Formula, Symmetry, System, Method, Remark, Result, experiment
CaC4O4, I41/amd, +0.8% uniaxial strain along [100], DFT-PBEsol, -, atomic volume 13.6 Å³/atom, -
Eu2Zn2GeSn, P-6m2, -, hybrid DFT (HSE06), doubtful: it relaxed to a cell whose proportions differ from the given one's by over 8%, atomic volume 25.8 Å³/atom, -
Cu2In, C2/m, -, PBEsol+SOC, -, theoretical E_g 0.00 eV, -
Ni3AlSi2, P4/mmm, at 2.5 GPa, hybrid DFT (HSE06), -, theoretical E_g 0.00 eV, -
Mn3Ir, P6_3/mmc, -, DFT-PBEsol, -, DOS within ~0.2 eV of E_F 1.070 states/eV per atom, -
Re3Pt12Cu, P4/mmm, -, DFT-PBEsol, -, DOS within ~0.4 eV of E_F 1.141 states/eV per atom, -
Li5HF4, R-3m, -, DFT-PBEsol, -, m_e* 0.73 m₀, -
C11b NbSi2, I4/mmm, +2.25% shear strain between [100] and [001], DFT (r2SCAN), -, mean nearest-neighbour (NN) spacing 2.656 angstrom; shortest Nb–neighbor distance in the first coordination shell 2.681 angstrom; longest Nb–neighbour distance in the first coordination sphere 2.719 angstrom, -
Li2HgBr4, Aem2, -, PET-OMAD-S (machine-learned potential), -, energy relative to the I-42m ordering 14.86 meV/atom, -
C6H18N8O6Se2, P-1, -, HSE06+D3(BJ), -, theoretical E_g 3.80 eV, -
YScSe, P4/nmm, -, HSE03, -, DOS within ~0.2 eV of E_F 0.585 states/eV per atom, -
Cu3VSSe3, R3m, -, MS2, doubtful: it includes the strain energy of another functional's geometry, formation enthalpy -0.46 eV per atom, -
IrPtGe2Si2, R-3m, -1.2% biaxial strain in the (0001) plane, MACE-MPA-0 (machine-learned potential), -, atomic volume 16.8 Å³/atom, -
Sc4BiSe3, I4/mmm, -, DFT-PBEsol, -, atomic volume 21.4 Å³/atom, -
MgZrS2, P6_3/mmc, -, hybrid DFT (HSE06), -, theoretical minimum vertical band gap 1.520 eV, -
SrGaSiH, P3m1, +1.2% (10-10) biaxial strain, hybrid DFT (HSE06), -, cell parameter along the c axis 5.044 angstrom; ρ 4.044 g cm⁻³; strain component in the direction normal to (10-10) -0.504 %, "unstrained SrGaSiH (P3m1): a = 4.188, c = 5.003 Å (diffraction)"